[DFT-HSE06] Sr2NBr [R-3m]: theoretical band gap = 2.9 eV
[DFT-HSE06] rhombohedral RbICl2 [R-3m]: theoretical band gap = 3.1 eV
[DFT-HSE06] monoclinic Ag2SnBr6 [Cm]: theoretical band gap = 1.6 eV
[r²SCAN+rVV10] orthorhombic BiIO4 [C222_1]: theoretical band gap = 3.0 eV; vs experiment: BiIO4 (Pca21): band gap = 3.0 eV (powder, UV-vis diffuse reflectance)
[DFT-HSE06] CuGaI4 [I-4]: theoretical band gap = 2.8 eV
[DFT-PBE] LiPt2 [Fd-3m]: theoretical band gap = 0.0 eV
[G0W0 with spin-orbit coupling] orthorhombic KAuS [Cmcm]: theoretical band gap = 3.5 eV
[DFT-HSE06] orthorhombic NaNO2 [Imm2]: theoretical band gap = 4.4 eV; vs experiment: optical gap = 3.14 eV (293.15 K, optical absorption edge)
[DFT-HSE06] tetragonal CdGa2SiN4 [I-42m]: theoretical band gap = 2.8 eV
[r²SCAN+rVV10] tetragonal Sr3Tl2Br2 [I4/mmm]: theoretical band gap = 0.0 eV
[DFT-HSE06] orthorhombic LiAuS [Cmcm]: theoretical band gap = 2.5 eV
[DFT-HSE06] CdI2-type GeI2 [P-3m1]: theoretical band gap = 2.6 eV; vs experiment: band gap = 2.59 eV (optical measurement)
[DD-r²SCANH with spin-orbit coupling] orthorhombic Re2O5(SO4)2 [Pbcm]: theoretical band gap = 4.8 eV
[DFT-HSE06] tetragonal BaSnF4: theoretical band gap = 4.8 eV
[DFT-HSE06] orthorhombic La2MgO4 [Cmce]: theoretical band gap = 4.6 eV
[HSE06+D3] orthorhombic BaCdSb2 [Imm2]: theoretical band gap = 0.4 eV
[DFT-PBEsol] orthorhombic NbFeP [Pnma]: theoretical band gap = 0.0 eV
[DFT-r2SCAN] orthorhombic Li2GeS3 [Cmc2_1]: theoretical band gap = 1.6 eV
[DFT-r2SCAN] tetragonal Na2PdH5 [P4/mmm]: theoretical band gap = 0.0 eV
[DFT-r2SCAN] orthorhombic InGaF4 [Cmcm]: theoretical band gap = 3.0 eV
[DFT-r2SCAN] TiCu2P [Cmcm]: theoretical band gap = 0.0 eV
[DFT-r2SCAN] monoclinic Lu4(BO3)2(CO3)3 [C2/c]: theoretical band gap = 5.5 eV
[DD-r²SCANH with spin-orbit coupling] cubic Cs2NaBiBr6 [Fm-3m]: theoretical band gap = 4.3 eV
[DFT-r2SCAN] hexagonal MgNi3B2 [P6_222]: theoretical band gap = 0.0 eV